In the lab, unstrained GeO2 (rutile, P42/mnm) shows a band gap of 4.68 eV (10 K, optical absorption). Within HSE, alpha-cristobalite germania [P4$_1$2$_1$2] (-0.8% [110] uniaxial strain) is found to have a calculated band gap of 5.33 eV.
Ag$_6$SbPS$_6$ [R3] was studied in HSE06@PBE, where its calculated band gap equals 1.72 eV.
Experiment gives unstrained Zn3P2 (P42/nmc) a band gap of 1.5 eV (300 K, direct). Within HSE, tetragonal zinc phosphide (ε$_{biax}$ = -2% in the (001) plane) is found to have a calculated band gap of 1.12 eV.
Within HSE06+D3(BJ), C$_4$H$_5$N$_3$O$_2$ [P1] (pressure: 6 GPa) is found to have a calculated band gap of 3.03 eV.
When unstrained YSi2 (phase not stated) is measured, the band gap is 0 eV (metallic, no gap). YSi2 [P6/mmm] (+3.38% shear strain between [1-100] and [11-20]) was studied in GGA-PBEsol, where its calculated band gap equals 0.00 eV.
Within MS2, W$_5$Mo$_7$ [P2/m] is found to have a calculated band gap of 0.00 eV.
Within DD-r²SCANH, AgP3O8 [C2/m] is found to have a calculated band gap of 6.76 eV.
Within HSE, Al$_5$AgSeS$_7$ [R3m] is found to have a calculated band gap of 2.39 eV.
MgCd3Se4 [P-4m2] was studied in HSE12, where its calculated band gap equals 2.23 eV.
Within HSE, Cu4IrNiAl6 [P4mm, tetragonal] is found to have a calculated band gap of 0.00 eV.
K$_2$ZrPoO$_6$ [Fm$\bar{3}$m] was studied in SCAN+rVV10, where its calculated band gap equals 0.92 eV.
Within HSE, ruthenium sesquioxide [C2/m] (fixed V$_2$O$_3$ cell) is found to have a calculated band gap of 0.00 eV.